Calculated properties

When the point defect Ag_Mg in wolframite-type MgWO4 in No. 13 (substitution level 1/4) is calculated with DFT-HSE06, the computed largest Eg near the Fermi energy is 1.995 eV, the computed highest occupied to lowest unoccupied eigenvalue gap is 1.405 eV, the net spin magnetic moment per cell is 1 Bohr magnetons and the largest on-site spin moment is 0.566 Bohr magnetons. As measured, undoped MgWO4 (wolframite, monoclinic, P2/c) has a band gap of 4.06 eV.
We ran DFT (LDA) on the (11-20) Pt2Sn3 surface in No. 167 (t_film = 10.2 Å) and found that its work function Φ is 4.3 eV.
We ran DFT-r2SCAN on the point defect Sn_Nb in Ba4Nb2O9 in No. 176 (substitution level 1/4) and found that its energy of substitution is 6.9 eV.
When AgCuGa2Te3Se in No. 1 is calculated with DFT-HSE06, the average volume per atom is 28 A^3/atom.
When the (101) Ta5Mo4Pt surface in No. 123 (t_film = 12.6 Å) is calculated with DFT-r2SCAN (remark: doubtful: the cells may differ in a second way, such as a distortion that only some of them made, so their differences needn't come from the stated change), the work function Φ is 3.8 eV.
When the (11-20) Ba3SnN surface in No. 194 (t_film = 11.3 Å) is calculated with vdW-DF3-opt2, the density of states within about 0.2 eV of the Fermi energy is 0.891 states/eV per atom.
When W3Si5Ge in C2 is calculated with DFT-r2SCAN, the incompressibility is 229 GPa.
We ran DFT-r2SCAN on Ta3Nb2W5 in P2/m and found that its computed electronic band gap is 0.0 eV.
When the point defect Pb_Ta in α-Ta2C in No. 164 (substitution level 1/18) is calculated with r2SCAN-L (remark: doubtful: it includes the strain energy of another functional's geometry), the energy of substitution is 5.0 eV.
We ran DFT-HSE06 on the (11-20) CoPt2Cu surface in No. 160 (t_film = 5.3 Å) and found that its computed electronic band gap is 0.0 eV.
We ran DFT-HSE06 on the (010) surface of NaO2Br in P21/c (17.0 Å film) and found that its E_vac − E_CBM is 1.8 eV.
When Hf8Al3GaN4 in No. 166 is calculated with DFT-PBEsol, the average volume per atom is 15 A^3/atom.
When the neutral point defect Va_Si (site 5 of 6) in Si2CGe in No. 25 (48 atoms per supercell) is calculated with DFT (LDA), the density of states within about 0.4 eV of the Fermi energy is 0.127 states/eV per atom.
We ran mBEEF on Rb2AgFeF6 in Fm-3m (remark: not the ground state) and found that its largest on-site spin moment is 4.242 Bohr magnetons.
When PdAu4Al in No. 38 is calculated with HISS+SOC, the computed electronic band gap is 0.0 eV.
When Ni2AgAl3 in P4/mmm is calculated with AM05, the average volume per atom is 13 A^3/atom.
We ran DFT-r2SCAN on As substituting for Ti (next to 10 Pd and 4 Ti) in Ti3Pd5 in P4/mmm (16.7% As) and found that its density of states within about 0.4 eV of the Fermi energy is 0.705 states/eV per atom.
When CsCl-type TmAu is calculated with PBEsol+U, the density of states within about 0.2 eV of the Fermi energy is 3.970 states/eV per atom, the mean Fermi velocity ⟨vF⟩ is 1.121 10⁵ m/s, the DOS spin polarization near EF is -85.23 % and the largest on-site spin moment is 1.441 Bohr magnetons.
We ran EV93 on Ag substituting for Zn in ilmenite-type ZnTiO3 in R-3 (1 in 8) and found that its net spin magnetic moment per cell is 0.996 Bohr magnetons and its largest on-site spin moment is 0.409 Bohr magnetons.
We ran DFT-PBEsol on the (10-11) Rh2Co3 surface in No. 166 (t_film = 4.5 Å) and found that its γ_surf is 2.7 J/m².
We ran DFT-r2SCAN on VMn2Zn in No. 123 (remark: doubtful) and found that its density of states within about 0.2 eV of the Fermi energy is 0.462 states/eV per atom, its mean Fermi velocity ⟨vF⟩ is 4.547 10⁵ m/s, its DOS spin polarization near EF is 3.30 %, its Voigt–Reuss–Hill shear modulus is 69.26 GPa, its VRH Young's modulus is 162.2 GPa and its elastic modulus C11 is 147.8 GPa.
We ran PET-OMAD-S (machine-learned potential) on the point defect Al_Zn in Ca2Cu4ZnGe3 in No. 115 (substitution level 1/4) and found that its energy of substitution is -0.3 eV.
When Sn2Ge2S6SeTe in No. 8 is calculated with DFT (LDA) (remark: doubtful: it includes the strain energy of another functional's geometry), the E_f is -0.4 eV/atom.
When the (001) SrCaAuN surface in No. 63 (t_film = 9.8 Å) is calculated with DFT-r2SCAN (remark: doubtful), the work function Φ is 3.0 eV.